Relaxed structures from a DFT study of Rh on Ba's site in BaTiO3 (P4mm)

They can include metastable forms and reference structures, such as a clean host or a free molecule. Learned potentials proposed many of the starting structures, and made any amorphous part.

A periodic cell (Ba11O36RhTi12, charge +1), relaxed in r2SCAN:
60
Lattice="-3.972 -7.944 -4.1134 3.972 -7.944 4.1134 -7.944 3.972 4.1134" pbc="T T T"
Ti -5.871 -6.019 -2.188
Ti -2.105 -9.851 -2.126
O -2.017 -11.888 -2.047
O -1.963 -7.913 -1.959
O -7.982 -5.884 -1.981
O -3.965 -5.924 -1.983
O -2.004 -3.96 -1.998
O -5.978 -7.89 -1.94
O -3.95 -9.908 -1.838
Ba -0.043 -11.903 -0.038
Ba -3.999 -7.928 0.015
Ba -8.013 -3.975 -0.026
Ba -3.974 -3.974 -0.001
O -1.99 -13.862 0.121
O -1.971 -9.909 0.127
O -1.986 -5.962 0.135
O -5.952 -5.929 0.124
O -5.957 -1.974 0.103
O -1.652 -1.812 0.096
O -5.979 -9.944 0.153
Ti -6.014 -5.948 1.948
Ti -10.012 -2.033 1.904
Ti -6.014 -2.015 1.936
Ti -2.071 -9.969 1.983
Ti -6.083 -9.895 2.013
Ti -2.021 -5.997 1.969
O -7.978 -5.943 2.029
O -3.865 -1.981 2.017
Ti -1.947 -1.965 1.994
O -1.949 -11.869 2.122
O -3.981 -9.982 2.113
O 0.064 -9.858 2.147
O -7.934 -9.779 2.085
O -5.943 -7.92 2.12
O -1.996 -7.924 2.134
O 0.082 -6.04 2.103
O -3.952 -5.927 2.119
O -5.953 -3.946 2.1
O -1.915 -3.926 2.071
O -7.912 -1.968 2.084
O -5.907 0.013 2.117
Ba -3.99 -7.951 4.069
Ba 0.088 -7.954 4.082
Ba -7.968 -3.961 4.081
Ba -3.971 -3.963 4.057
Ba 0.005 -3.974 4.088
Ba -7.952 -0.061 4.102
Ba -3.984 0.01 4.09
O -5.965 -9.901 4.21
O -5.995 -5.93 4.209
O -1.947 -5.938 4.213
O -5.922 -2.022 4.244
O -6.272 2.155 4.197
Ti -6.046 -6.026 6.037
Ti -1.891 -6.031 6.037
Ti -5.945 -1.94 6.098
O -3.96 -6.063 6.162
O -5.606 -4.006 6.378
O -2.314 -4.005 6.369
Rh -3.97 -4.69 7.504

A periodic cell (Ba11O36RhTi12, charge +3), relaxed in r2SCAN:
60
Lattice="-3.972 -7.944 -4.1134 3.972 -7.944 4.1134 -7.944 3.972 4.1134" pbc="T T T"
Ti -5.842 -6.041 -2.192
O -5.959 -7.928 -1.984
O -7.98 -5.945 -1.959
O -3.947 -5.915 -1.988
O -3.952 -9.979 -1.894
O -1.948 -7.935 -1.897
Ti -2.063 -9.814 -1.849
Ba -0.009 -11.963 0.003
O -1.967 -9.935 0.028
Ba -3.994 -7.899 -0.003
Ba -7.986 -3.998 -0.018
Ba -3.956 -3.989 -0.004
O -2.019 -13.851 0.133
O -5.964 -5.965 0.131
O -1.958 -5.947 0.128
O -5.964 -1.975 0.06
O -1.89 -2.005 0.113
O -6.012 -9.903 0.167
Ti -6.044 -5.925 1.945
Ti -9.943 -2.042 1.94
Ti -5.969 -2.027 1.932
Ti -1.936 -1.96 1.921
Ti -5.896 -9.842 1.977
Ti -2.042 -5.963 1.961
O -8 -5.945 2.009
Ti 1.945 -5.89 2.021
O -1.965 -11.848 2.113
O -3.996 -9.957 2.09
Ti -1.992 -9.949 2.071
O 0.039 -9.886 2.107
O -9.855 -7.973 2.057
O -6.052 -7.981 2.137
O -1.986 -7.988 2.089
O -3.966 -5.989 2.101
O 0.103 -6.049 2.108
O -5.964 -3.976 2.075
O -1.943 -4.002 2.118
O -7.888 -1.988 2.113
O -3.957 -1.983 2.054
O -9.868 0.018 2.094
O -5.97 0.014 2.146
O -7.876 -10.289 2.405
Ba -3.962 -3.968 3.978
O -6.51 2.513 4.022
Ba 0.096 -7.979 4.092
Ba -3.979 -7.944 4.076
Ba -0.005 -3.984 4.107
Ba -7.929 -3.932 4.115
Ba -7.929 0.012 4.118
Ba -3.971 -0.013 4.073
O -1.93 -6.016 4.175
O -5.99 -5.937 4.226
O -5.908 -9.973 4.25
O -5.861 -2.05 4.302
Ti -1.854 -6.086 5.985
Ti -6.038 -6.057 6.057
O -3.952 -5.857 6.155
O -2.11 -4.001 6.175
O -5.619 -4.051 6.46
Rh -3.741 -4.24 7.219

A periodic cell (Ba11O36RhTi12, charge +3, atomic moments summing to 1.8 μB), relaxed in r2SCAN with forces of up to 0.33 eV/Å left:
60
Lattice="-3.972 -7.944 -4.1134 3.972 -7.944 4.1134 -7.944 3.972 4.1134" pbc="T T T"
Ti -5.847 -6.053 -2.194
O -5.957 -7.936 -1.995
O -8.001 -5.954 -1.953
O -3.951 -5.934 -1.994
O -3.937 -9.989 -1.891
O -1.923 -7.948 -1.885
Ti -2.041 -9.858 -1.769
Ba 0.001 -11.978 0.017
O -1.953 -9.953 0.048
Ba -3.991 -7.911 0.001
Ba -7.982 -4.003 -0.018
Ba -3.96 -4.006 -0.002
Ba 0.003 -3.96 0.004
O -2.022 -13.843 0.126
O -5.964 -5.974 0.123
O -1.949 -5.949 0.112
O -5.959 -1.973 0.053
O -1.934 -2.043 0.111
O -6.007 -9.902 0.17
Ti -2.033 -5.984 1.94
Ti -6.039 -5.944 1.937
Ti -9.941 -2.069 1.946
Ti -5.969 -2.03 1.944
Ti -1.939 -1.981 1.912
Ti -5.88 -9.852 1.98
O -9.857 -7.943 2.048
O -7.99 -5.951 2.012
Ti 1.938 -5.87 2.02
O -1.965 -11.86 2.124
Ti -1.98 -9.966 2.13
O -3.979 -9.942 2.097
O 0.035 -9.9 2.113
O -6.03 -7.969 2.138
O -1.971 -7.984 2.083
O -3.954 -5.99 2.09
O 0.104 -6.029 2.103
O -5.962 -3.97 2.076
O -1.938 -4.004 2.118
O -7.876 -1.986 2.116
O -3.958 -1.988 2.061
O -9.887 0.004 2.092
O -5.966 0.025 2.156
O -7.875 -10.218 2.385
Ba -3.952 -3.974 3.922
Ba -3.98 -7.951 4.076
Ba 0.11 -7.985 4.094
O -1.919 -6.031 4.133
Ba -0.008 -3.983 4.132
Ba -7.916 -3.94 4.138
Ba -3.95 -0.025 4.061
O -6.728 2.751 4.117
O -5.983 -5.934 4.233
O -5.888 -9.959 4.257
O -5.854 -2.045 4.303
Ti -1.871 -6.083 5.909
Ti -6.023 -6.084 6.066
O -3.949 -5.928 6.156
O -2.045 -4.001 6.162
O -5.645 -4.025 6.453
Rh -3.786 -4.175 7.137

A periodic cell (Ba11O36RhTi12, charge -1), relaxed in r2SCAN with forces of up to 0.21 eV/Å left:
60
Lattice="-3.972 -7.944 -4.1134 3.972 -7.944 4.1134 -7.944 3.972 4.1134" pbc="T T T"
Ti -5.928 -6.013 -2.193
O -2.006 -11.918 -1.978
O -3.973 -9.953 -1.975
O -5.972 -7.952 -1.974
O -1.944 -7.949 -1.971
O -7.935 -5.984 -1.991
O -3.969 -5.933 -1.978
O -1.99 -3.967 -1.992
Ba -0.013 -11.907 0.017
Ba -3.988 -7.962 -0.034
Ba -7.945 -3.985 0.009
Ba -3.988 -3.981 -0.036
O -2.037 -13.853 0.121
O -1.993 -9.919 0.135
O -9.882 -6.009 0.121
O -5.968 -5.983 0.118
O -1.973 -5.98 0.098
O -5.969 -1.966 0.099
O -2.011 -2.017 0.084
O -5.99 -9.957 0.207
Ti -1.985 -5.978 1.927
Ti -9.995 -5.912 1.92
Ti -9.99 -2.039 1.92
Ti -5.994 -1.97 1.937
Ti -1.94 -1.931 1.872
Ti -5.979 -9.949 2.048
Ti -2.013 -9.947 1.975
Ti -6.007 -5.995 1.951
O -1.989 -11.905 2.125
O -3.96 -9.904 2.127
O 0.008 -9.924 2.12
O -5.952 -7.929 2.138
O -1.97 -7.93 2.124
O -7.93 -5.97 2.124
O -3.953 -5.983 2.069
O 0.001 -5.966 2.117
O -5.972 -3.968 2.073
O -1.952 -3.977 2.069
O -7.923 -1.982 2.115
O -3.962 -1.96 2.063
O -5.954 -0.008 2.124
O 1.957 -7.942 2.24
O -5.851 -11.919 2.252
O -7.953 -9.845 2.255
Ba -3.966 -3.962 3.798
Ba -3.977 -7.912 4.105
Ba 0.003 -7.933 4.109
Ba -7.923 -3.982 4.098
Ba -0.028 -3.963 4.103
Ba -7.942 -0.004 4.106
Ba -3.978 -0.035 4.099
O -5.908 -9.884 4.232
O -5.924 -5.923 4.272
O -2.009 -5.923 4.291
O -5.926 -2.013 4.285
Ti -5.973 -5.979 6.132
Ti -1.968 -5.958 6.139
Ti -5.975 -1.958 6.14
O -3.964 -6.011 6.347
Rh -3.934 -3.957 6.58

A periodic cell (Ba11O36RhTi12, atomic moments summing to 1 μB), relaxed in r2SCAN with forces of up to 0.33 eV/Å left:
60
Lattice="-3.972 -7.944 -4.1134 3.972 -7.944 4.1134 -7.944 3.972 4.1134" pbc="T T T"
Ti -5.916 -6.017 -2.204
O -2.001 -11.915 -1.986
O -3.971 -9.949 -1.98
O -5.978 -7.946 -1.987
O -1.944 -7.946 -1.984
O -7.946 -5.964 -1.993
O -3.963 -5.933 -1.991
O -1.983 -3.967 -2.003
Ba -0.022 -11.909 0.002
Ba -3.985 -7.95 -0.046
Ba -7.958 -3.988 -0.015
Ba -3.99 -3.988 -0.032
O -2.038 -13.854 0.116
O -1.995 -9.917 0.134
O -9.889 -6 0.114
O -5.964 -5.977 0.122
O -1.976 -5.978 0.101
O -5.961 -1.974 0.101
O -2.015 -2.022 0.08
O -5.989 -9.939 0.207
Ti -6.018 -5.972 1.95
Ti -2.01 -5.978 1.929
Ti -10.012 -5.898 1.909
Ti -9.992 -2.056 1.907
Ti -5.994 -1.994 1.934
Ti -1.956 -1.941 1.868
Ti -5.96 -9.88 2.032
Ti -2.017 -9.949 1.968
O -1.981 -11.897 2.119
O -3.97 -9.92 2.125
O 0.029 -9.909 2.11
O -5.947 -7.932 2.135
O -1.973 -7.933 2.123
O -7.924 -5.964 2.116
O -3.948 -5.968 2.086
O 0.022 -5.983 2.116
O -5.955 -3.967 2.088
O -1.958 -3.98 2.09
O -7.916 -1.983 2.105
O -3.955 -1.977 2.079
O -5.945 -0.004 2.116
O -5.963 -11.914 2.218
O 2.068 -7.94 2.21
O -7.945 -9.869 2.265
Ba -3.968 -3.962 3.896
Ba -3.972 -7.92 4.102
Ba 0.024 -7.946 4.085
Ba -7.929 -3.978 4.095
Ba -0.036 -3.96 4.103
Ba -7.956 -0.002 4.098
Ba -3.976 -0.026 4.093
O -5.912 -9.894 4.222
O -5.924 -5.936 4.262
O -2.002 -5.939 4.287
O -5.927 -1.997 4.275
Ti -5.993 -6.036 6.109
Ti -1.941 -6.024 6.122
Ti -6.006 -1.901 6.117
O -3.957 -5.994 6.36
Rh -3.946 -3.963 6.83

A periodic cell (Ba11O36RhTi12, charge +2, atomic moments summing to 0.9 μB), relaxed in r2SCAN:
60
Lattice="-3.972 -7.944 -4.1134 3.972 -7.944 4.1134 -7.944 3.972 4.1134" pbc="T T T"
Ti -5.861 -6.029 -2.193
Ti -2.125 -9.838 -2.089
O -1.959 -7.92 -1.964
O -8.004 -5.873 -1.982
O -3.958 -5.927 -1.993
O -1.995 -3.969 -2.018
O -5.983 -7.883 -1.939
O -3.943 -9.899 -1.807
Ba -0.051 -11.909 -0.042
Ba -3.998 -7.916 0.016
Ba -0.01 -4.06 -0.011
Ba -8.022 -3.984 -0.035
Ba -3.972 -3.985 -0.005
O -1.988 -13.869 0.113
O -5.985 -9.953 0.135
O -1.963 -9.915 0.113
O -1.981 -5.966 0.127
O -5.954 -5.928 0.113
O -5.957 -1.985 0.088
O -1.566 -1.792 0.111
Ti -6.034 -5.932 1.933
Ti -10.013 -2.051 1.891
Ti -6.021 -2.031 1.918
Ti -2.074 -9.984 1.975
Ti -6.08 -9.845 2.003
O -7.967 -5.952 2.02
Ti -2.027 -6.022 1.961
O -3.859 -1.985 2.003
Ti -1.949 -1.986 2.037
O -1.943 -11.868 2.113
O -3.989 -9.997 2.099
O 0.09 -9.853 2.148
O -7.932 -9.764 2.077
O -5.936 -7.933 2.105
O -1.991 -7.933 2.125
O 0.095 -6.056 2.102
O -3.938 -5.931 2.11
O -5.955 -3.955 2.087
O -1.905 -3.91 2.065
O 1.947 -3.944 2.052
O -7.909 -1.978 2.067
O -5.91 0.005 2.1
Ba -3.981 -7.967 4.047
Ba -3.972 -3.965 4.026
Ba 0.106 -7.97 4.08
Ba -7.969 -3.965 4.08
Ba 0.01 -3.988 4.088
Ba -3.992 0.015 4.077
O -5.969 -9.912 4.197
O -5.985 -5.94 4.198
O -1.95 -5.944 4.204
O -5.919 -2.037 4.246
O -6.351 2.175 4.21
Ti -6.042 -6.084 6.008
Ti -1.885 -6.076 6.01
Ti -5.946 -1.898 6.099
O -3.962 -6.077 6.173
O -5.505 -4.012 6.408
O -2.41 -4.02 6.398
Rh -3.973 -4.679 7.473

A periodic cell (Ba11O36RhTi12, charge +3), relaxed in r2SCAN:
60
Lattice="-3.972 -7.944 -4.1134 3.972 -7.944 4.1134 -7.944 3.972 4.1134" pbc="T T T"
Ti -5.708 -5.997 -2.075
O -1.926 -11.942 -1.963
O -3.921 -9.967 -2.021
O -5.953 -7.965 -1.923
O -1.926 -7.986 -1.921
O -3.901 -5.935 -1.813
Ba -3.927 -11.917 -0.027
Ba -3.906 -7.957 -0.005
Ba -7.918 -3.998 -0.05
Ba -3.927 -3.941 -0.005
O -1.407 -14.285 0.068
O -5.876 -9.949 0.108
O -9.817 -5.986 0.133
O -5.938 -5.98 0.082
O -1.908 -5.966 0.094
O -5.914 -1.985 0.075
O -2.023 -1.964 0.129
O -1.956 -9.948 0.162
Ti -5.819 -9.855 1.913
Ti -9.946 -5.94 1.914
Ti -5.978 -5.923 1.934
Ti -2.026 -5.892 1.937
Ti -5.891 -1.998 1.92
Ti -1.861 -1.884 1.919
O -1.919 -12.052 2.01
Ti -1.917 -9.861 1.98
Ti -9.911 -2.167 1.975
O -8.036 -2.002 1.953
O 0.075 -9.861 2.104
O -5.929 -7.979 2.136
O -1.957 -7.987 2.116
O -7.863 -5.971 2.127
O -3.926 -5.969 2.065
O -5.948 -3.962 2.066
O -1.944 -4.005 2.087
O -4.024 -1.94 2.106
O -6.066 0.072 2.099
O -6.159 -11.846 2.202
O -3.965 -9.992 2.154
O 0.073 -5.991 2.164
Ba -3.933 -3.943 4.004
Ba -7.886 -7.924 4.101
Ba -3.934 -7.929 4.079
Ba 0.076 -7.904 4.118
Ba -7.908 -3.979 4.076
Ba -3.941 0.012 4.065
Ba -7.962 0.055 4.07
O -6.371 -10.274 4.184
O -6.005 -1.956 4.172
O -5.842 -5.884 4.291
O -2.05 -5.916 4.279
Ti -6.049 -1.886 5.984
Ti -5.976 -5.989 6.125
Ti -1.879 -5.988 6.106
O -0.023 -5.932 6.137
O -5.848 -7.844 6.174
O -3.941 -2.032 6.167
O -5.717 -3.863 6.309
O -3.962 -5.465 6.65
Rh -3.976 -3.549 7.335

A periodic cell (Ba11O36RhTi12, charge +3), relaxed in r2SCAN with forces of up to 0.11 eV/Å left:
60
Lattice="-3.972 -7.944 -4.1134 3.972 -7.944 4.1134 -7.944 3.972 4.1134" pbc="T T T"
Rh -3.547 -7.94 -3.012
O -5.514 -7.937 -2.423
Ti -6.008 -5.884 -2.281
O -2.019 -4.036 -2.089
O -3.997 -9.774 -2.006
O -3.991 -6.107 -2.006
Ti -1.893 -10.028 -1.892
Ti -1.902 -5.851 -1.9
O -2.111 -7.94 -1.738
O -2.04 -13.776 0.008
Ba -7.979 -3.997 -0.023
Ba -4.029 -3.998 -0.015
O -2.012 -2.105 -0.014
O -1.997 -9.989 0.085
O -5.985 -9.869 0.105
Ba -4.032 -7.95 0.147
O -1.972 -5.898 0.054
O -5.957 -1.956 0.1
O -5.987 -6.015 0.164
O -10.309 -5.413 0.318
Ti -2.003 -2.059 1.811
Ti -5.974 -9.996 1.914
Ti -1.927 -9.923 2.005
O -9.951 -7.876 2.023
Ti -5.906 -5.962 1.995
Ti -1.903 -5.976 1.985
Ti -5.942 -1.954 1.951
O -1.969 -11.96 2.108
O -0.07 -9.944 2.097
O 1.956 -7.95 2.085
O -2.002 -7.946 2.054
O -0.062 -5.952 2.077
O -8.005 -5.922 2.092
O -4.001 -5.942 2.102
O -5.945 -3.918 2.095
O -1.952 -3.925 2.076
O -7.982 -1.992 2.052
O -3.899 -1.87 2.051
O -5.966 0.03 2.146
O -3.923 1.887 2.088
O -4.038 -9.964 2.159
O -5.986 -7.985 2.2
Ba -3.978 -3.944 4.044
Ba -7.873 -8.021 4.125
Ba -3.974 -7.947 4.069
Ba 0.042 -7.941 4.052
O -1.989 -5.99 4.133
Ba -7.872 -3.965 4.13
Ba -0.032 -3.946 4.072
Ba -3.967 -0.004 4.11
Ba -7.854 0.079 4.107
O -5.982 -5.945 4.244
O -5.957 -1.98 4.229
O -6.338 -10.489 4.416
Ti -2.051 -5.911 5.961
O -3.971 -5.995 6.12
Ti -5.866 -5.881 6.103
O -1.941 -4.028 6.062
Ti -5.84 -2.06 6.109
O -4.001 -1.98 6.173

A periodic cell (Ba25O78RhTi26, charge +1), relaxed in r2SCAN:
130
Lattice="11.9159 3.972 0 0 11.9159 -4.1134 3.972 0 12.3402" pbc="T T T"
O 5.965 13.889 -4.016
Ti 5.934 9.929 -2.169
Ti 9.922 9.937 -2.16
O 1.985 7.964 -2.057
O 3.956 9.93 -2.086
Ti 1.88 9.995 -2.122
O 9.971 11.94 -2.061
O 8.043 13.902 -2.1
Ti 9.983 13.955 -2.127
O 0.017 5.94 -2.011
O 5.992 7.932 -2.008
O 7.962 9.939 -2.013
O 2.01 11.929 -1.954
O 5.978 11.914 -2.013
O 11.939 13.891 -1.848
Ba 7.962 11.916 -0.052
Ba 3.974 3.973 -0.016
Ba 8.002 3.963 -0.017
Ba 3.973 7.945 -0.045
Ba 7.953 7.938 -0.035
Ba 11.917 7.941 -0.015
Ba 3.979 11.915 -0.036
Ba 11.923 11.893 -0.011
O 1.993 2.004 0.102
O 5.979 5.947 0.095
O 1.994 5.965 0.101
O 9.942 5.973 0.099
O 2.01 9.932 0.102
O 5.951 9.927 0.092
O 9.94 9.938 0.093
O 9.929 13.906 0.094
Ti 1.914 1.946 1.907
Ti 5.914 1.981 1.934
Ti 2 5.929 1.944
Ti 5.997 5.945 1.933
Ti 9.988 5.9 1.901
Ti 1.992 9.914 1.947
Ti 5.966 9.915 1.932
Ti 9.933 9.894 1.935
Ti 9.935 13.887 1.943
O 4.004 1.981 2.09
O 1.994 3.974 2.099
O 5.987 3.959 2.097
O 3.985 5.95 2.098
O 7.954 5.955 2.09
O 11.927 5.993 2.134
O 1.999 7.949 2.106
O 5.972 7.94 2.095
O 9.946 7.958 2.094
O 3.987 9.931 2.107
O 7.952 9.927 2.087
O 11.925 9.935 2.108
O 5.974 11.915 2.092
O 9.93 11.924 2.103
O 11.922 13.899 2.093
O 9.939 3.993 2.157
Ba 3.985 7.908 4.043
Ba 3.974 3.951 4.063
Ba 7.954 3.968 4.077
Ba 11.916 3.999 4.111
Ba 7.989 7.911 4.052
Ba 11.923 7.937 4.083
Ba 3.978 11.905 4.071
Ba 7.964 11.916 4.055
Ba 11.904 11.895 4.057
O 1.993 1.989 4.249
O 5.987 1.981 4.216
O 5.973 5.951 4.234
O 5.997 9.932 4.219
O 13.91 9.926 4.24
O 13.886 13.905 4.223
O 9.941 5.963 4.256
O 9.922 9.927 4.252
O 9.943 13.887 4.254
Ti 6.054 9.844 6.04
Ti 13.823 13.818 6.048
Ti 5.965 1.955 6.055
Ti 5.981 5.904 6.067
Ti 9.933 5.948 6.081
Ti 13.909 5.933 6.073
Ti 9.988 9.924 6.09
Ti 13.927 9.881 6.074
Ti 9.845 13.881 6.098
O 3.992 1.982 6.219
O 7.949 1.99 6.221
O 5.962 3.971 6.225
O 9.941 3.966 6.233
O 13.905 3.969 6.219
O 7.949 5.947 6.231
O 3.98 5.97 6.215
O 11.928 5.969 6.244
O 13.917 7.949 6.239
O 5.998 7.954 6.232
O 9.911 7.957 6.242
O 3.986 9.813 6.165
O 11.914 9.918 6.221
O 9.966 11.913 6.24
O 13.885 11.919 6.239
O 7.906 9.993 6.263
O 11.981 13.954 6.261
O 5.622 11.867 6.38
Rh 3.982 11.189 7.506
Ba 7.936 3.944 8.211
Ba 3.98 3.96 8.194
Ba 11.896 3.965 8.186
Ba 3.981 7.886 8.219
Ba 7.958 7.925 8.225
Ba 11.926 7.92 8.22
Ba 7.878 11.909 8.217
Ba 11.911 11.903 8.224
O 5.974 5.942 8.344
O 9.944 9.932 8.332
O 13.904 9.916 8.338
O 5.647 10.092 8.313
O 14.237 14.068 8.313
O 5.967 1.934 8.397
O 9.934 5.946 8.357
O 13.918 5.906 8.385
Ti 5.855 2.019 10.241
Ti 9.922 5.932 10.201
Ti 5.954 5.972 10.185
Ti 13.938 5.983 10.232
O 3.984 2.118 10.31
O 5.995 3.966 10.347
O 9.916 3.951 10.347
O 11.973 5.863 10.341
O 7.964 5.962 10.339
O 13.892 7.937 10.337
O 7.945 1.899 10.351
O 14.26 3.927 10.494

A periodic cell (Ba25O78RhTi26, charge +3), relaxed in r2SCAN:
130
Lattice="11.9159 3.972 0 0 11.9159 -4.1134 3.972 0 12.3402" pbc="T T T"
Ti 5.936 9.936 -2.161
Ti 9.96 13.987 -2.187
O 1.968 7.983 -2.104
O 3.907 9.931 -2.11
Ti 9.917 10.014 -2.149
O 0.02 5.958 -2.004
O 5.967 7.919 -1.994
O 7.964 9.89 -2.014
O 5.965 11.888 -2.016
O 9.942 11.886 -2.012
O 7.973 13.894 -2.035
Ti 1.889 10.045 -1.875
O 2.001 11.93 -1.9
O 11.903 13.874 -1.903
Ba 3.976 3.975 0.002
Ba 7.966 3.967 0.01
Ba 3.97 7.949 -0.023
Ba 7.943 7.945 -0.026
Ba 11.922 7.92 0.006
O 1.98 9.931 0.022
Ba 3.994 11.932 -0.015
Ba 7.949 11.922 -0.045
Ba 11.885 11.907 0.018
O 2.005 1.922 0.116
O 5.956 1.976 0.099
O 5.966 5.946 0.091
O 1.984 5.979 0.092
O 9.905 5.984 0.12
O 5.937 9.929 0.087
O 9.938 9.917 0.093
O 9.917 13.915 0.132
Ti 1.934 1.948 1.928
Ti 5.943 1.988 1.943
Ti 1.995 5.925 1.934
Ti 5.999 5.947 1.934
Ti 9.992 5.908 1.908
Ti 5.976 9.9 1.931
Ti 9.932 9.888 1.932
Ti 1.967 9.915 2.039
Ti 9.906 13.894 1.951
O 3.991 1.971 2.102
O 1.989 3.972 2.077
O 5.961 3.963 2.095
O 9.912 3.979 2.133
O 3.96 5.962 2.093
O 7.93 5.954 2.1
O 11.917 5.987 2.133
O 5.957 7.941 2.078
O 1.982 7.977 2.096
O 9.935 7.961 2.104
O 3.956 9.933 2.083
O 7.941 9.931 2.076
O 11.919 9.933 2.102
O 5.967 11.926 2.094
O 9.926 11.931 2.106
O 11.936 13.916 2.098
Ba 3.979 7.898 4.035
Ba 7.995 7.899 4.039
Ba 3.982 11.919 3.98
Ba 7.979 11.907 4.039
Ba 3.975 3.955 4.053
Ba 7.942 3.97 4.079
Ba 11.874 4.009 4.131
Ba 11.915 7.947 4.082
Ba 11.896 11.881 4.057
O 1.979 2.007 4.243
O 5.974 1.989 4.224
O 5.955 5.975 4.244
O 5.993 9.893 4.17
O 13.907 9.931 4.245
O 13.89 13.932 4.194
O 9.935 5.965 4.261
O 9.917 9.934 4.258
O 9.938 13.9 4.253
Ti 6.083 9.812 5.986
Ti 5.959 1.956 6.055
Ti 5.967 5.889 6.072
Ti 13.9 5.939 6.056
Ti 9.924 5.961 6.086
Ti 10.007 9.923 6.09
Ti 13.943 9.864 6.078
Ti 13.813 13.814 6.064
Ti 9.911 13.896 6.081
O 3.979 2.005 6.208
O 7.938 2.003 6.24
O 5.956 3.997 6.219
O 9.93 3.992 6.245
O 13.899 3.973 6.192
O 3.968 5.978 6.235
O 7.933 5.989 6.231
O 9.925 7.973 6.243
O 13.906 7.965 6.243
O 3.986 10.049 6.161
O 11.919 9.957 6.23
O 5.836 11.893 6.175
O 9.951 11.941 6.24
O 13.947 11.975 6.207
O 11.966 13.98 6.22
O 11.93 5.982 6.251
O 5.932 7.997 6.275
O 7.903 9.972 6.271
Rh 4.208 11.667 7.222
O 5.411 10.47 8.144
Ba 3.962 3.99 8.189
Ba 7.95 3.992 8.186
Ba 11.882 3.998 8.179
Ba 7.969 7.928 8.229
Ba 11.922 7.933 8.223
Ba 3.967 7.987 8.221
Ba 7.919 11.912 8.24
Ba 11.909 11.917 8.23
O 9.939 9.923 8.342
O 13.913 9.939 8.344
O 13.968 13.897 8.331
O 5.928 1.993 8.368
O 13.977 5.881 8.423
O 5.955 5.95 8.353
O 9.924 5.966 8.367
Ti 6.032 2.081 10.195
Ti 9.856 5.951 10.213
Ti 5.902 6.057 10.182
O 7.919 1.937 10.33
O 9.909 3.952 10.348
O 7.942 5.941 10.342
O 11.993 5.856 10.344
Ti 13.855 6.004 10.259
O 14.006 7.854 10.34
O 5.887 3.913 10.353
O 4.039 1.634 10.6
O 14.249 3.902 10.585

A periodic cell (Ba25O78RhTi26, charge -1), relaxed in r2SCAN with forces of up to 0.15 eV/Å left:
130
Lattice="11.9159 3.972 0 0 11.9159 -4.1134 3.972 0 12.3402" pbc="T T T"
Ti 5.941 9.925 -2.17
Ti 9.925 9.94 -2.171
Ti 1.925 9.974 -2.231
Ti 9.966 13.953 -2.233
O 1.981 7.935 -2.025
O 5.961 7.943 -2.019
O 3.985 9.934 -2.024
O 7.951 9.93 -2.023
O 11.917 9.919 -2.016
O 2.012 11.92 -2.005
O 5.966 11.919 -2.017
O 9.936 11.906 -2.025
O 7.943 13.912 -2.023
O 11.913 13.874 -2.006
Ba 3.956 7.952 -0.058
Ba 3.968 11.918 -0.08
Ba 7.963 11.931 -0.062
Ba 3.979 3.983 -0.024
Ba 7.951 3.976 -0.017
Ba 11.912 7.943 -0.017
Ba 7.941 7.951 -0.039
Ba 11.903 11.91 -0.046
O 2.029 2.036 0.085
O 5.961 1.991 0.097
O 1.984 5.969 0.103
O 5.957 5.973 0.104
O 9.882 6.008 0.088
O 1.966 9.926 0.091
O 5.972 9.926 0.077
O 9.925 9.937 0.107
O 9.934 13.911 0.129
Ti 1.927 1.941 1.885
Ti 5.955 1.99 1.943
Ti 1.982 5.942 1.946
Ti 9.967 5.916 1.885
Ti 5.968 5.966 1.946
Ti 1.952 9.909 1.911
Ti 5.965 9.923 1.906
O 3.982 9.914 2.045
Ti 9.926 9.921 1.951
O 5.984 11.921 2.047
Ti 9.926 13.905 1.956
O 3.981 1.991 2.092
O 1.982 3.997 2.091
O 5.954 3.988 2.097
O 9.897 3.979 2.111
O 3.969 5.981 2.1
O 7.936 5.966 2.098
O 11.913 6 2.111
O 1.981 7.964 2.105
O 5.965 7.961 2.102
O 9.929 7.963 2.1
O 7.939 9.933 2.103
O 11.913 9.947 2.105
O 9.921 11.928 2.114
O 11.921 13.902 2.11
Ba 3.968 11.919 3.773
Ba 11.901 3.973 4.04
Ba 3.959 3.976 4.054
Ba 7.952 3.987 4.068
Ba 7.943 7.944 4.074
Ba 3.968 7.962 4.072
Ba 11.904 7.956 4.073
Ba 7.928 11.918 4.079
Ba 11.918 11.922 4.087
O 1.965 1.999 4.2
O 5.972 2.004 4.194
O 5.952 5.963 4.221
O 9.933 5.958 4.239
O 9.926 9.935 4.224
O 13.904 9.934 4.22
O 9.929 13.903 4.227
O 5.926 9.963 4.263
O 13.934 13.935 4.26
Ti 5.972 2.014 6.022
Ti 13.873 5.973 6.019
Ti 5.948 5.971 6.064
Ti 9.92 5.956 6.069
Ti 5.954 9.931 6.114
Ti 9.921 9.93 6.071
Ti 13.896 9.931 6.064
Ti 9.92 13.899 6.072
Ti 13.888 13.893 6.113
O 3.975 2.011 6.155
O 7.935 1.998 6.218
O 5.962 3.964 6.215
O 9.939 3.975 6.231
O 13.877 3.98 6.162
O 3.973 5.953 6.215
O 7.944 5.953 6.218
O 11.924 5.965 6.22
O 5.964 7.931 6.212
O 9.933 7.942 6.219
O 13.897 7.942 6.214
O 7.951 9.915 6.212
O 11.918 9.928 6.214
O 9.926 11.913 6.217
O 13.896 11.908 6.212
O 11.918 13.895 6.212
O 3.971 9.861 6.332
O 6.04 11.915 6.335
Rh 3.989 11.913 6.546
Ba 3.97 3.958 8.189
Ba 7.934 3.965 8.201
Ba 11.928 3.972 8.193
Ba 3.967 7.95 8.211
Ba 7.948 7.932 8.201
Ba 11.922 7.937 8.196
Ba 7.938 11.917 8.216
Ba 11.903 11.906 8.202
O 5.954 5.95 8.325
O 9.935 5.951 8.338
O 6.002 9.883 8.31
O 9.932 9.924 8.325
O 13.905 9.922 8.323
O 13.855 13.859 8.308
O 5.925 1.954 8.381
O 13.935 5.927 8.377
Ti 5.955 1.988 10.233
Ti 5.949 5.965 10.173
Ti 9.929 5.952 10.181
Ti 13.894 5.966 10.226
O 7.959 1.999 10.328
O 5.969 3.978 10.327
O 9.94 3.975 10.332
O 7.951 5.958 10.323
O 11.916 5.963 10.325
O 13.895 7.944 10.325
O 3.973 2.05 10.448
O 13.851 3.971 10.448
